Computed values

compound	symmetry	case	theory	remark	work function [eV]	experimental value
rock-salt tantalum monocarbide(0 0 1) slab	-	6.7 Å film	DFT-PBE	-	3.5	work function 4.3 eV ((001) face, experiment quoted from Aizawa)
NiSi (nickel monosilicide)	-	(001) thin film, about 11 Å thick	DFT-PBEsol	-	4.5	-
ZrTiSi2	Pmn21	(100) surface, 5.6 Å film	DFT-PBE	-	3.6	-
orthorhombic LaTe2 (lanthanum ditelluride)	Pma2	(1 0 0) surface, 15.8 Å film	BLYP	-	4.1	-
Fe2CoNi	P4/mmm	(110) surface, 4.1 Å film	DFT-PBEsol	-	4.9	-
orthorhombic Rh-Co compound RhCo2(0 0 1) slab	Immm	7.7 Å film	DFT-PBEsol	-	4.5	-
hexagonal GeSb2Te4	R-3m	(10-11) surface, 11.2 Å film	DFT-r2SCAN	-	4.9	-
rhombohedral Ni-Fe compound NiFe(10-10) slab	R-3m	4.3 Å film	DFT-PBEsol	-	4.7	-
monoclinic CoPtGeSi(0 0 1) slab	P21	16.5 Å film	DFT-PBE	-	5.2	-
ZrSeTe	P3m1	sheet, 1 layer	DFT-r2SCAN	-	4.9	-
orthorhombic LiTaO3 (lithium tantalate)	Cmcm	(0 1 0) surface, 15.0 Å film	DFT-PBEsol	-	5.4	-
Pt (platinum)	-	(111) thin film, about 9 Å thick, with Ir for the outermost Pt	DFT-PBE	-	5.7	-
monoclinic palladium nickel silicide (PdNiSi2)	P21	(1 0 0) surface, 13.6 Å film	DFT-PBE	-	4.8	-
As4P3Br3	-	neutral missing As atom (v_As) (next to 4 P) in a sheet, 30-atom cell	DFT (LDA)	doubtful	4.5	-
NbGe2	I4/mmm	(001) surface, 12.7 Å film	DFT-PBE	-	4.1	-
orthorhombic vanadium cobalt silicide (VCoSi)	Pnma	(0 1 0) surface, 7.0 Å film	DFT-PBE	-	4.7	-
tetragonal Ti-Co-Ni-Al compound TiCoNiAl(1 1 0) slab	P4mm	6.2 Å film	DFT-PBE	-	4.1	-
TiMo5	P2/m	(100) surface, 8.3 Å film	DFT-PBE	-	3.9	-
rhombohedral NbSSe	R3m	2D form, 4 layers	PBE+D3(BJ)	doubtful	5.6	-
CaCO	-	(100) thin film, about 9 Å thick	DFT-PBEsol	-	2.7	-
trigonal ordered Ge1.5Si1.5C(11-20) slab	P3m1	6.7 Å film	DFT-PBEsol	-	4.4	-
YNi2B2C	I4/mmm	(100) surface, 7.0 Å film	DFT-PBE	-	4.1	-
fluorite-type cobalt disilicide(1 1 1) slab	-	15.5 Å film	DFT-r2SCAN	-	5.2	CoSi2 (Fm-3m): work function 4.4 eV
rhombohedral Rh-Co compound RhCo(11-20) slab	R-3m	6.5 Å film	DFT-PBEsol	-	4.6	-